With r2SCAN, we obtain for CaNaSbO<sub>4</sub> in P2<sub>1</sub> a net magnetic moment of 0.00 μB per atom.
With r2SCAN, we obtain for potassium thallium tin arsenide (K<sub>2</sub>TlSn<sub>3</sub>As<sub>3</sub>) in P3m1 a net magnetic moment of 0.00 μB per atom.
With PBE, we obtain for silver fluoride (AgF<sub>4</sub>) in Cmc2<sub>1</sub> a net magnetic moment of 0.00 μB per atom.
Calculations on Li13Cr5O18 in Fdd2 with r2SCAN+U+rVV10 (remark: the magnetic order is undecided) yield a net magnetic moment of 0.14 μB per atom.
With r2SCAN+U, we obtain for cobalt manganese fluoride (Co<sub>3</sub>MnF<sub>12</sub>) in C2/c a net magnetic moment of 0.00 μB per atom.
Calculations on rubidium copper indium iodide (Rb<sub>2</sub>CuInI<sub>6</sub>) in P2<sub>1</sub>/c with r2SCAN+rVV10 yield a net magnetic moment of 0.00 μB per atom.
With r2SCAN, we obtain for ScUS3 in Cmcm a net magnetic moment of 0.00 μB per atom.
With r2SCAN+rVV10, we obtain for thallium bismuth oxide (TlBiO<sub>2</sub>) in R-3m a net magnetic moment of 0.00 μB per atom.
Calculations on LaSn in Fm-3m with PBE yield a net magnetic moment of 0.00 μB per atom.
Calculations on MoSe3 in Amm2 with r2SCAN+D4 yield a net magnetic moment of 0.00 μB per atom.
With r2SCAN+rVV10, we obtain for potassium mercury bromide (K<sub>2</sub>HgBr<sub>4</sub>) in P2<sub>1</sub> a net magnetic moment of 0.00 μB per atom.
Calculations on PbFCl-type DyOCl with r2SCAN (remark: 4f moments left out) yield a net magnetic moment of 0.00 μB per atom. As measured, DyOCl (P4/nmm) has a saturation moment per atom of 3.067 μB (tetragonal PbFCl-type, single crystal, in a saturating field, along a, 2 K, magnetometry).
With r2SCAN+rVV10, we obtain for CuIn5Se4S4 in F-43m a net magnetic moment of 0.00 μB per atom.
Calculations on lithium silver manganese chloride (Li<sub>3</sub>Ag<sub>3</sub>Mn<sub>2</sub>Cl<sub>10</sub>) in C2/m with r2SCAN+U+rVV10 (remark: the magnetic order is undecided) yield a net magnetic moment of 0.00 μB per atom.
Calculations on VZn in P4/mmm with r2SCAN yield a net magnetic moment of 0.00 μB per atom.
With r2SCAN, we obtain for CsCaCrF6 in F-43m (remark: the magnetic order is undecided) a net magnetic moment of 0.00 μB per atom.
With r2SCAN+rVV10, we obtain for Cs7Pb2Bi3Sb6 in R3m a net magnetic moment of 0.00 μB per atom.
With r2SCAN+rVV10, we obtain for AlSeCl<sub>7</sub> in P1 a net magnetic moment of 0.00 μB per atom.
Calculations on intermetallic Lu<sub>12</sub>Ni<sub>5</sub>Al<sub>2</sub> in Imm2 with r2SCAN yield a net magnetic moment of 0.06 μB per atom.
Calculations on calcium lanthanum chromium oxide (CaLaCrO<sub>4</sub>) in Cmc2<sub>1</sub> with r2SCAN+U yield a net magnetic moment of 0.00 μB per atom.
With PBE, we obtain for intermetallic ZrPt<sub>4</sub> in I4/m a net magnetic moment of 0.00 μB per atom.
With r2SCAN, we obtain for LuLiSi<sub>2</sub>N<sub>4</sub> in Pc a net magnetic moment of 0.00 μB per atom.
Calculations on intermetallic GdCo<sub>2</sub>Ga<sub>3</sub> in P6/mmm with r2SCAN yield a net magnetic moment of 0.14 μB per atom.
With r2SCAN+rVV10, we obtain for tantalum niobium chloride (Ta<sub>2</sub>NbCl<sub>7</sub>) in I4/mmm a net magnetic moment of 0.00 μB per atom.
Calculations on gold molybdenum oxide (Au<sub>2</sub>MoO<sub>4</sub>) in I4<sub>1</sub>/amd with PBE yield a net magnetic moment of 0.00 μB per atom.
Calculations on intermetallic NpRuZn in Imma with PBE yield a net magnetic moment of 1.08 μB per atom.
Calculations on lithium calcium telluride (Li<sub>4</sub>CaTe<sub>3</sub>) in R-3m with PBE yield a net magnetic moment of 0.00 μB per atom.
Calculations on As<sub>8</sub>P<sub>8</sub>Te<sub>4</sub> in P-1 with r2SCAN yield a net magnetic moment of 0.00 μB per atom.
Calculations on CdInGaS4 in R3m with r2SCAN+rVV10 yield a net magnetic moment of 0.00 μB per atom.
Calculations on AlNaGeO<sub>4</sub> in P2/m with r2SCAN+rVV10 yield a net magnetic moment of 0.00 μB per atom.
Calculations on barium gallium germanide (BaGa<sub>2</sub>Ge<sub>4</sub>) in C2/m with PBEsol yield a net magnetic moment of 0.00 μB per atom.
Calculations on intermetallic Ti<sub>3</sub>ReFe<sub>4</sub> in Im-3m with LDA yield a net magnetic moment of 0.29 μB per atom.